Simulation summary

At the HSE06 hybrid DFT level, rhombohedral CaHf(BO₃)₂ [R3̄] shows a computed electronic band gap of 7.0 eV.

According to HSE06 hybrid DFT, orthorhombic AgCuIn₂Sn₂S₈ [Imm2] has a computed electronic band gap of 1.4 eV.

According to G0W0 with spin-orbit coupling, Sr8As5Cl [I-4] has a computed electronic band gap of 2.1 eV.

According to HSE06 hybrid DFT, DyTaO4 [C2/c] (remark: 4f levels left out) has a computed electronic band gap of 5.7 eV.

According to HSE06 hybrid DFT, tetragonal BaMoO₄ has a computed electronic band gap of 5.6 eV. In experiments on it, the optical gap is 4.47 eV (scheelite, powder, ball-milled 30 min at 850 rpm, crystallite size 27 nm, UV-Vis absorption).

According to DFT (PBEsol), orthorhombic ScZr₂N₃ [Immm] has a computed electronic band gap of 0.0 eV.

At the G0W0 with spin-orbit coupling level, HfTi2O6 [P42/mnm] shows a computed electronic band gap of 3.9 eV.

According to HSE06 hybrid DFT, orthorhombic Mg₃TeSe₂ [Cmc2₁] has a computed electronic band gap of 3.4 eV.

At the HSE06 hybrid DFT level, orthorhombic SrBiO₂(NO₃) [Cmcm] shows a computed electronic band gap of 3.4 eV.

At the B3LYP level, triclinic Ba₇ZnW₈O₃₂ [P1] (spin-paired calculation) shows a computed electronic band gap of 5.9 eV.

At the r2SCAN+rVV10 level, monoclinic LiBeBO₃ [P2₁/c] shows a computed electronic band gap of 7.0 eV.

At the r2SCAN meta-GGA level, orthorhombic Na₃Sr₂TaO₆ [Fddd] shows a computed electronic band gap of 4.4 eV.

According to DD-r2SCANH with spin-orbit coupling, PdP4F12 [I-43m] has a computed electronic band gap of 8.4 eV.

According to HSE06 hybrid DFT, orthorhombic Cs₂TiS₃ [Cmcm] has a computed electronic band gap of 2.2 eV.

According to r2SCAN+rVV10, hexagonal BaTcO₃ has a computed electronic band gap of 1.5 eV.

According to DD-r2SCANH with spin-orbit coupling, monoclinic BaPd₂S₄ [P2₁/m] has a computed electronic band gap of 1.7 eV.

According to HSE06 hybrid DFT, ScSCl [Pmmn] has a computed electronic band gap of 3.0 eV.

At the HSE06 hybrid DFT level, orthorhombic Zr₃ZnS [Cmcm] shows a computed electronic band gap of 0.0 eV.

According to HSE06 hybrid DFT, trigonal BaCu₂SnS₄ [P3₁21] has a computed electronic band gap of 1.6 eV. Measurements on it find a band gap of 1.88 eV (UV-vis diffuse reflectance).

According to HSE06 hybrid DFT, alpha-Y₂TiO₅ has a computed electronic band gap of 5.2 eV.

According to HSE06 hybrid DFT, orthorhombic GaOF [Pnma] has a computed electronic band gap of 5.0 eV.

At the r2SCAN meta-GGA level, LaCo10Ga3 [Fmm2] shows a computed electronic band gap of 0.0 eV.

At the DD-r2SCANH level, rhombohedral ScAlCO [R3̄m] shows a computed electronic band gap of 1.3 eV.

At the HSE06 hybrid DFT level, tetragonal LaZn₂PN₄ [I4̄2m] shows a computed electronic band gap of 3.2 eV.